Computed values

ordered In0.75Ga0.25As0.25Sb0.75 (space group R3m), +1.6% biaxial strain parallel to (10-10)
functional: PET-OMat-S (machine-learned potential)
volume: 33.9 Å3/atom

In5AsAlP7 (space group R3m), -3% biaxial strain in the (0001) plane
functional: GFN1-xTB (tight binding)
volume: 23.8 Å3/atom

PbHg4S3Se2 (space group Imm2)
functional: r2SCAN+rVV10
volume: 28.7 Å3/atom

ordered Mg0.5Zn0.5S (space group Pmc21), under uniaxial strain of -1.2% in the [010] direction
functional: HSE06 hybrid DFT
volume: 21.2 Å3/atom

Ca2Co3PdGe2P2 (space group C2)
functional: PET-OMat-S (machine-learned potential)
volume: 16.0 Å3/atom

Sr2PtNi3 (space group R-3m)
functional: WC
volume: 17.1 Å3/atom

YNiAu4 (space group F-43m)
functional: SevenNet-l3i5 (machine-learned potential)
volume: 19.5 Å3/atom

V9Cu (space group Cmmm)
functional: DFT (PBEsol)
volume: 12.8 Å3/atom

Li6UO6 (space group R-3m), +2% uniaxial strain along [1-100]
functional: MACE-MPA-0 (machine-learned potential)
volume: 12.0 Å3/atom
measured: unstrained Li6UO6 (R-3m): volume = 11.35 Å³/atom (diffraction)

La2InTe (space group R-3m), R-3m-ordered
functional: MACE-MPA-0 (machine-learned potential)
volume: 34.9 Å3/atom

Mn3Ge (space group P63/mmc), at 16 GPa
functional: DFT (PBEsol)
volume: 10.8 Å3/atom

Fe2CoNiB4 (space group Amm2), +0.5% biaxial strain parallel to (010)
functional: PET-OMat-S (machine-learned potential)
volume: 7.9 Å3/atom

In3Al2N5 (space group C2/m)
functional: r2SCAN meta-GGA
volume: 11.0 Å3/atom

TaSiAs (space group P3112)
functional: rev-vdW-DF2
volume: 15.7 Å3/atom
measured: TaSiAs (P4/nmm): volume = 16.03 Å³/atom (diffraction)

ordered Hf0.5Zr0.5Ga (space group P21/c)
functional: PET-MAD-S 1.6 (machine-learned potential)
volume: 18.8 Å3/atom

ZrNbSi2 (space group P-6m2), at 5 GPa
functional: DFT-LDA
volume: 16.8 Å3/atom